Simulation summary

When rocksalt InN is calculated with GFN1-xTB (tight binding), the Debye temperature from elastic wave velocities is 422.8 K. As measured, InN (P63mc) has a Debye temperature of 660 K (calorimetric, fit over narrow temperature range, heat capacity Debye fit).
When cubic K₂TeCl₆ is calculated with PET-OMat-S (machine-learned potential), the cell volume per atom is 31 Å³/atom. As measured, K2TeCl6 (Fm-3m) has a volume of 28.96 Å³/atom (diffraction).
When AsSbSeTe₂ (Imm2) is calculated with DFT (PBE), the DOS within ~0.2 eV of E_F is 0.547 states/eV per atom.
When La₅YO₉ (P3m1) (-1.5% (112̄0) biaxial strain) is calculated with PBE0@PBE, the calculated band gap is 6.5 eV.